Computed values

Formula, Space group, System, Theory, Remark, Calculated minimum vertical band gap [eV], experimental value
Na4LiBr5, No. 139, under uniaxial strain of -1% in the [001] direction, HSEsol, -, 5.124, -
zircon-type LuPO4, -, -, PBE0@PBE, -, 8.787, band gap = 8.3 eV
Al7PAs6, No. 160, at the lattice parameters of Ga7PAs6, PBE0+D3(BJ), -, 3.314, -
Ge2Sc2SeTe4, Cm, -, LDA, -, 0.930, -
MgZn3O4, No. 156, under biaxial strain of -3.6% in the (0001) plane, RPBE, -, 1.385, "Mg0.25Zn0.75O (alloy, wurtzite, P63mc): band gap = 3.8 eV (film, 300 K, optical absorption)"
KNbO3, No. 38, -, GW (G0W0 from PBE), -, 4.499, -
rhombohedral GeTe, -, under biaxial strain of -1.6% in the (0001) plane, HSE06, -, 0.673, -
InS, No. 58, -, PBE, -, 1.721, "smallest direct gap = 2.58 eV (orthorhombic, single crystal, 10 K, optical absorption)"
SiGe, No. 8, under uniaxial strain of +3% in the [100] direction, HSE06@PBE, "doubtful: the step to a band edge, which was taken from another method's bands, may not hold here", 0.733, -
GeSi3O8, No. 47, +0.75% shear deformation between [001] and [100], HSE06@PBE, -, 5.978, -
ScTaCl8, No. 3, +4.5% shear deformation between [010] and [100], GLLB-SC, -, 3.896, -
MgZnGe2O6, No. 146, -, HSE06@PBE, -, 4.607, -
rock-salt TlI, -, -, r2SCAN+SOC, -, 2.057, TlI (Cmcm): band gap = 2.79 eV
GeSi3, No. 26, +6.75% shear deformation between [001] and [100], r²SCAN, -, 0.455, -
CaInAs, No. 156, -, HSE06@PBE, -, 0.698, -
LuGaO3, No. 194, under uniaxial strain of -3.6% in the [1-100] direction, rSCAN, -, 3.590, -
PtP2SnSe6, C2, -1% uniaxial strain along [001], LDA, -, 0.675, -
HfZrO4, No. 115, -, PBEsol, -, 4.299, -
CaB2SnO6, R-3, at 3 GPa, PBE0@PBE, -, 7.093, -
B1 CaTe, -, "+2% strain along [001], no Poisson relaxation", GW (G0W0 from PBE), -, 3.962, -
SrCaPt3O8, R3m, -, PBEsol, -, 0.829, -
Ga2AlPAs2, No. 119, under biaxial strain of -3.6% in the (100) plane, GW (G0W0 from PBE), -, 1.550, -
LiInPCl, No. 160, -, HSE06, -, 2.290, -
HfGeTi2O8, Pmm2, -2% biaxial strain in the (001) plane, rVV10, -, 2.309, -